Simulation summary

Crystal	Space group	Case	Functional	Remark	V/N [Å3/atom]	measured
C10H4As2S2	P21/c	-	HSE06+D3(BJ)	-	12.1	-
V4Pd5Pt3	C2	+4.5% biaxial strain in the (001) plane	PET-OMat-S (machine-learned potential)	-	15.1	-
S2SeY4	R-3m	-	SG4	-	23.2	-
FO4RbTe	P-1	-	DFT-PBEsol	-	18.9	-
Cs2F6KSb	Fm-3m	-	PET-OMat-S (machine-learned potential)	-	22.4	-
alpha-PbO2-type tin dioxide	-	-2.4% uniaxial strain parallel to [001]	DFT-HSE06	-	11.7	unstrained SnO2 (P42/mnm): volume 11.92 Å³/atom (diffraction)
chalcopyrite AgGaS2	I-42d	+1.6% biaxial strain in the (100) plane	DFT-r2SCAN	-	21.7	unstrained AgGaS2 (I-42d): volume 21.30 Å³/atom (diffraction)
KLaSn2O6	I-42m	+1% biaxial strain in the (001) plane	DFT-PBEsol	-	13.4	-
Cr2N4TiV	Pmmm	at p = 4 GPa	PET-OMat-S (machine-learned potential)	-	8.9	-
Ag3Au2	P2/m	-	SevenNet-l3i5 (machine-learned potential)	-	18.1	-
Pd5SnTe2	I4/mmm	-	r2SCAN+D3(BJ)	-	19.6	-
AlGa4Sb5	Cm	-	PET-MAD-S 1.6 (machine-learned potential)	-	29.0	-
Mg3Se2SnTe2	R3m	(11-20) biaxial strain, ε = -2.4%	DFT-PBEsol	-	23.8	-
As4Mg2Sr3	C2/m	-	DFT-r2SCAN	-	26.6	-
BiCd2Rb2Sb	P4mm	-	DFT-PBEsol	-	34.1	-
PtPdGeSi	Pm	-2% uniaxial strain along [001]	SevenNet-l3i5 (machine-learned potential)	-	16.0	-
BiSb3Ti2	Fmm2	(001) biaxial strain, ε = -0.5%	DFT-PBEsol	-	21.4	-
C3H3N7O3	P-1	-	r2SCAN+D3(BJ)	-	10.7	volume 10.86 Å³/atom (150 K, diffraction)
monoclinic Ba2BiO6Ta	-	-	DFT-HSE06	-	15.7	-
O6RuSr2Ti	Fm-3m	-	LAK	-	12.4	-
Ca8Ni3Pt	Pm	-	DFT-PBEsol	-	28.1	-
CdCu4Ge2S2Se6Zn	Cm	at p = 3 GPa	CHGNet 0.3.0 (machine-learned potential)	-	21.2	-
Cu3NiPt2	Pmmm	-	HSE12s	doubtful	13.3	-
rhombohedral lanthanum gallate	-	at p = 1.5 GPa	DFT-HSE06	-	11.7	LaGaO3 (R-3c) at ambient pressure: volume 11.91 Å³/atom (diffraction)